[MACE-MPA-0+D3(BJ) (machine-learned potential)] In2GeHfO7 (Cm) (remark: without LO-TO splitting): top zone-centre optical mode = 882 1/cm
[PBEsol] LiScS2 (P-6m2): crystal density = 2.353 g/cc, mean NN distance = 2.499 Å, cell length a = 4.349 Å, lattice constant c = 4.998 Å, avg. NN distance at the Sc site (4 neighbors) = 2.505 Å
[PBE] Rb2MnSe2 (Ibam), +5.4% shear, axes [010] and [100]: net spin moment = 1.00 μ_B/atom
[PBE] Na3SI (Pm-3m): harmonic average of the effective mass of holes over crystal directions = 0.984 m_e, G_VRH = 11.49 GPa, VRH Young's modulus = 28.72 GPa, isotropic Poisson ratio (VRH) = 0.249, longitudinal wave velocity of the polycrystalline aggregate = 3.705 km/s
[MACE-MPA-0 (machine-learned potential)] TiNbMo2 (Fm-3m) (remark: without LO-TO splitting): top zone-centre optical mode = 239 1/cm
[PET-MAD-S 1.6+D3(BJ) (machine-learned potential)] InAl2N3 (P3m1), -1% uniaxial strain along [1-100]: strain energy = 0.971 meV atom⁻¹, uniaxial stress (tension positive) = -2.542 GPa
[SCAN] Mn3GaN (Pm-3m) (remark: doubtful): cell volume per atom = 11.9 Å^3/atom [lab value: volume = 11.85 Å³/atom (diffraction)]
[PBE] In4P2AsSb (P-42m) (remark: without LO-TO splitting): top zone-centre optical mode = 278 1/cm